HoMn6Sn6 (P6/mmm): calculated and measured properties

Lattice constant c: measured: 9.018 Å | calculated: PBE 8.977 Å
Lattice constant a: measured: 5.528 Å | calculated: PBE 5.446 Å